First-principles data

| compound | symmetry | system | functional | mean atomic volume [Å³/atom] | observed |
|---|---|---|---|---|---|
| YAg<sub>5</sub>Al<sub>2</sub> | I4/mmm | - | r2SCAN | 18.2 | - |
| CoNiAgCu | Pmm2 | -0.5% uniaxial strain along [001] | PBEsol | 12.3 | - |
| Ti<sub>3</sub>NbC<sub>2</sub>N<sub>2</sub> | R-3m | - | r2SCAN | 10.1 | - |
| SrCaMgPAs | Cmc2<sub>1</sub> | biaxially strained by +2.4% in the (100) plane | mBEEF | 27.2 | - |
| NaAuTe | P6<sub>3</sub>/mmc | - | PET-MAD-S 1.6 (machine-learned potential) | 26.8 | volume 25.54 Å³/atom (diffraction) |
| Y<sub>3</sub>Ru<sub>2</sub>Pb | P4/mmm | - | PET-OMat-S (machine-learned potential) | 22.8 | - |
| Y2IrPd3 | R-3m | - | MACE-MPA-0 (machine-learned potential) | 19.1 | - |
| ordered PbS<sub>0.25</sub>Te<sub>0.75</sub> | P4/mmm | uniaxial strain ∥ [001]: -1% | GFN1-xTB (tight binding) | 28.3 | - |
| PICl<sub>6</sub> | P-42<sub>1</sub>m | at 8 GPa | rev-vdW-DF2 | 22.3 | - |
| HfTiGe<sub>2</sub>O<sub>8</sub> | I-4 | biaxially strained by +0.8% in the (001) plane | WC | 10.0 | - |
| KSmSe<sub>2</sub> | R-3m | - | MACE-MPA-0 (machine-learned potential) | 31.1 | - |
| CuMo<sub>8</sub> | I4/mmm | - | EAM (force field) | 15.4 | - |